Q: What does r2SCAN+rVV10 give for orthorhombic LiInSe₂ (-1% biaxial strain in the (010) plane)?
A: The harmonic average of the effective mass of holes over crystal directions is 0.532 m_e, the E_strain is 0.963 meV/atom and the mean in-plane stress σ∥ (positive = tensile) is -0.572 GPa.

Q: What does LDA+U give for Cd1 Mn4 O8 Zn1 in F222, No. 22?
A: The effective mass of electrons is 1.02 m_e.

Q: What does DFT-PBE give for Ba1 Te3 Zr1 in P6₃/mmc, No. 194?
A: The average volume per atom is 34.9 A^3/atom.

Task: estimate the HSE06@PBE result for P2 Pb1 Sn1 in R3m, No. 160 (+3% biaxial strain in the (0001) plane) (remark: doubtful: the step to a band edge, which was taken from another method's bands, may not hold here).
Answer: calculated band gap 0.51 eV

Task: estimate the DFT-r2SCAN result for Ba2 Bi1 Nb1 O6 in P4/mmm, No. 123 (at 2.5 GPa).
Answer: ΔV/V -1.808 %

Task: estimate the DFT (LDA) result for Ga1 Li1 O2 in P4/mmm, No. 123 (-0.8% uniaxial strain along [001]).
Answer: average volume per atom 7.9 A^3/atom
Measurements on unstrained Ga1 Li1 O2 (Pna21) find a volume of 10.75 Å³/atom (diffraction).

Q: What does DFT-PBEsol give for Cl2 K1 Tl1 in P3̄m1, No. 164?
A: The C33 is 37.99 GPa, the C44 is 12.64 GPa, the Poisson's ratio (Voigt–Reuss–Hill average) is 0.325, the polycrystalline P-wave velocity is 2.731 km s⁻¹, the transverse sound velocity vt of the polycrystalline aggregate is 1.391 km s⁻¹ and the Debye temperature derived from elastic moduli is 147.5 K.

Task: estimate the DFT-PBEsol result for a two-dimensional structure of Ge3 O9 Sb2 (+1.5% uniaxial strain in its plane, at right angles to a shortest lattice vector, other dimensions held).
Answer: E_strain 0.369 meV/atom and 2D uniaxial stress σ (positive in tension) 0.296 N/m

Q: What does GFN1-xTB (tight binding) give for Co3 Ni1 Si8 in I4/mmm, No. 139 (+2.25% biaxial strain in the (001) plane)?
A: The average volume per atom is 14.1 A^3/atom.

Task: estimate the DFT-r2SCAN result for hcp Rh in P6₃/mmc, No. 194 (at 6 GPa).
Answer: lowest q = 0 optical phonon frequency ν_opt (minus sign if imaginary) 158.1 cm⁻¹

Q: What does DFT-PBE give for HfTiS4 in Pc?
A: The average volume per atom is 18.8 A^3/atom.

Task: estimate the DFT-PBE result for Co3 Mn3 Pt2 in P4̄m2, No. 115 (+1% uniaxial strain along [001], other dimensions held).
Answer: net magnetic moment μ 1.86 μB per atom

Q: What does DFT-HSE06 give for cubic perovskite BaZrO₃ (at 4.5 GPa)?
A: The calculated minimum direct band gap is 5.008 eV.
When BaZrO3 (cubic perovskite, Pm-3m) at ambient pressure is measured, the smallest direct gap is 5.3 eV (Γ-Γ).

Q: What does DFT-PBEsol give for Ag2 Au1 Pd1 in Pmm2, No. 25 (-3% biaxial strain in the (001) plane, other dimensions held)?
A: The E_strain is 34.91 meV/atom and the mean in-plane stress σ∥ (positive = tensile) is -12.52 GPa.

Task: estimate the DFT-PBEsol result for Al1 Sb1 in Cmcm, No. 63 (+3% uniaxial strain along [010]).
Answer: lowest q = 0 optical phonon frequency ν_opt (minus sign if imaginary) 64.45 cm⁻¹

Q: What does DFT-r2SCAN give for Ag3 Bi2 In3 in Pm, No. 6 (at 4.5 GPa)?
A: The unit cell dimension a is 5.644 angstrom, the b-axis length is 4.570 angstrom, the lattice constant c is 7.183 angstrom, the crystal density is 9.830 g/cm³, the mean distance to the closest neighbouring atom is 2.861 angstrom and the shortest bond length from Ag to its first coordination sphere is 2.790 angstrom.

Task: estimate the DFT-PBEsol result for Au1 In1 Ni1 Zr2 in Cmmm, No. 65.
Answer: DOS near EF (about ±0.2 eV) 0.581 states/eV per atom

Task: estimate the DFT-PBE result for Mo1 Nb1 O4 in Cmmm, No. 65 (at 4 GPa).
Answer: DOS near EF (about ±0.2 eV) 0.605 states/eV per atom

Q: What does DFT-PBE give for wurtzite CuCl in P6₃mc, No. 186 (-1% biaxial strain in the (0001) plane)?
A: The E_strain is 0.954 meV/atom and the mean in-plane stress σ∥ (positive = tensile) is -0.597 GPa.

Task: estimate the DFT-r2SCAN result for cubic PbTiO3 in Pm-3m.
Answer: unit cell dimension a 3.940 angstrom, crystal density 8.231 g/cm³ and mean distance to the closest neighbouring atom 2.133 angstrom
In experiments on PbTiO3 (Pm-3m), a = 3.961 Å (cubic perovskite). In experiments on PbTiO3 (macedonite, tetragonal perovskite, P4mm), the density is 7.82 g/cm³.

Task: estimate the MACE-MPA-0 (machine-learned potential) result for Sr2MnCoO6 in P4/mmm.
Answer: average volume per atom 11.7 A^3/atom

Task: estimate the HSE06@PBE result for K2AgSbI6 in Fm-3m (at 2 GPa).
Answer: calculated minimum direct band gap 2.055 eV

Task: estimate the PET-OMat-S (machine-learned potential) result for Cs2AuScCl6 in P-3m1 (remark: without LO-TO splitting).
Answer: highest optical phonon frequency at Γ 266 cm⁻¹

Task: estimate the DFT-PBEsol result for Co1 O3 Zn1 in R3̄, No. 148 (+0.5% uniaxial strain along [0001]).
Answer: average volume per atom 9.3 A^3/atom

Q: What does DFT (LDA) give for N6 W5 in P6₃/mcm, No. 193?
A: The DOS near EF (about ±0.4 eV) is 0.161 states/eV per atom.

Q: What does DFT-PBE give for a two-dimensional structure of Hf1 Se1 Te1 (+4.8% biaxial strain in its plane) (remark: without LO-TO splitting)?
A: The highest optical phonon frequency at Γ is 183 cm⁻¹.

Task: estimate the PET-MAD-S 1.6 (machine-learned potential) result for a sheet of Re2S3Se.
Answer: average two-dimensional elastic modulus E2D 142.2 N/m

Task: estimate the PET-OMat-S (machine-learned potential) result for Nb1 O8 Ti2 W1 in Pm, No. 6 (remark: without LO-TO splitting).
Answer: highest optical phonon frequency at Γ 695 cm⁻¹

Q: What does DFT-PBE give for W5Mo2C7 in Cm?
A: The ΔHf is -0.21 eV atom⁻¹.

Task: estimate the DFT-PBE result for cubic GeSe.
Answer: crystal density 5.579 g/cm³, mean distance to the closest neighbouring atom 2.826 angstrom, unit cell dimension a 5.651 angstrom and mean bond length between the Se site and its 6 nearest neighbours 2.826 angstrom
Experiment gives it a = 5.73 Å (high-temperature cubic B1). Experiment gives GeSe (orthorhombic, Pnma) a density of 5.529 g/cm³.

Task: estimate the DFT-PBEsol result for Ga2 Hg1 O6 Sr2 in R3̄m, No. 166 (remark: doubtful).
Answer: harmonic average of the effective mass of holes over crystal directions 1.249 m_e

Task: estimate the DFT-PBEsol result for C3 Si2 Ta5 in C2/m, No. 12 (at 3 GPa).
Answer: DOS near EF (about ±0.2 eV) 0.381 states/eV per atom